First-principles data

FrScTe2 (space group P63/mmc)
functional: DD-PBE0
calculated E_gap: 1.7 eV

WRu3Si4 (space group R3)
functional: LDA
average DOS within approximately ±0.2 eV of the Fermi level: 0.570 states/eV per atom

tetragonal Rb2KZrOF5 (space group I4mm)
functional: HSE06
cell volume per atom: 20 Å³/atom

LaYRu2Si2 (space group P4mm)
functional: r²SCAN
heat of formation: -0.9 eV per atom

Rh2InSn (space group P4/mmm)
functional: LDA
remark: doubtful
average Fermi velocity: 4.983 10⁵ m/s

B-Ta2O5, at 6 GPa
functional: r²SCAN
lattice constant a: 12.70 angstrom
lattice parameter b: 4.799 angstrom
unit cell dimension c: 5.462 angstrom
calculated density: 9.140 g/cm³
average nearest-neighbor distance ⟨d_NN⟩: 1.885 angstrom
shortest center-to-vertex distance in the Ta coordination polyhedron: 1.834 angstrom
experiment: Ta2O5 (C2/c): a = 12.785, b = 4.854, c = 5.528 Å (X-ray powder diffraction, on the paper's own axes); Ta2O5 (β, orthorhombic) at ambient pressure: density 8.18 g/cm³

tetragonal NaN3 (space group I4/mcm)
functional: r²SCAN
calculated density: 2.170 g/cm³
average nearest-neighbor distance ⟨d_NN⟩: 1.546 angstrom
lattice constant a: 5.681 angstrom
unit cell dimension c: 6.166 angstrom
average nearest-neighbor distance at the 8-coordinate Na site: 2.666 angstrom
experiment: NaN3 (F5_1, trigonal, R-3m): density 1.846 g/cm³

orthorhombic Cu2O (space group Cmcm)
functional: vdW-DF3-opt2
cell volume per atom: 13 Å³/atom
experiment: Cu2O (Pn-3m): volume 12.96 Å³/atom (diffraction)

rhombohedral Zn6HgS6Se (space group R3m)
functional: HSE06
lowest zone-centre optic mode frequency (negative when imaginary): 25.80 1/cm

tetragonal Y2GaSi2 (space group P4/mbm)
functional: r²SCAN
remark: doubtful: the k-mesh, or the interpolation on it, may be too coarse
average DOS within approximately ±0.2 eV of the Fermi level: 0.364 states/eV per atom

rhombohedral ZnSiN2 (space group R-3m)
functional: WC
electron effective mass: 0.43 mₑ

monoclinic BaSrLaNbO6 (space group Cm)
functional: HISS
largest normal-mode wavenumber at the simulation cell's Brillouin-zone center: 800.0 1/cm